DFT results

formula  symmetry  case  functional  mean atomic volume [Å³ per atom]  experiment
Mo₅Ta₃  Im3̄m  -  PET-OMat-S (machine-learned potential)  16.6  -
MgCaS₂  R3̄m  -  PBEsol  19.8  -
WK₃S₄  I4̄3m  -  r²SCAN+SOC  28.5  -
Sn₃S₂Se₄  P3m1  -1% axial strain in the [0001] direction  rVV10  25.7  -
Ga₄HgZnAg₂La₂  C222  -  rVV10+U  21.9  -
BaMgGa  P4/nmm  -  AM05  29.8  -
CaY2SnO6  R3  -  LDA  13.5  -
Mg4RhAg  P4/mmm  -  HSE06  18.1  -
GaSb₃As₄  P3̄m1  -  PBEsol  22.9  -
YTeF  C2/m  -  r2SCAN  24.5  -
SrNa₄P₂  R3̄m  -  PET-MAD-S 1.6 (machine-learned potential)  23.8  -
PbAg₂I₄  C2/m  -  MS0  39.4  -
AlGaB₂N₄  Amm2  -  PET-OMAD-S (machine-learned potential)  8.2  -
MgY2Rh  P4/mmm  -  HISS  23.8  -
Ga3AlSb4  Amm2  -  PBEsol  28.7  -
Ga₄NAs₃  Amm2  -  PBEsol  19.5  -
CsCu2BiCl6  R-3  -  PBEsol  32.3  -
Be2Ti  P6/mmm  -  HISS  11.2  -
rock-salt caesium fluoride  -  biaxially strained by +2.25% in the (001) plane  PET-MAD-S 1.6 (machine-learned potential)  28.2  unstrained CsF (Fm-3m): volume = 27.11 Å³/atom (diffraction)
CuLaSi₃  Fmm2  -  r2SCAN  17.8  -
rhombohedral LaAlO3  R-3c  -  vdW-DF3-opt2  11.0  volume = 11.05 Å³/atom (diffraction)
AuAg3  Fmmm  -  BEEF-vdW  18.6  -
Ni₂CuPt₃Nb₆  C2/m  -  r²SCAN+rVV10  15.1  -
In2Ga3P3O3  Pmm2  -  r2SCAN  20.6  -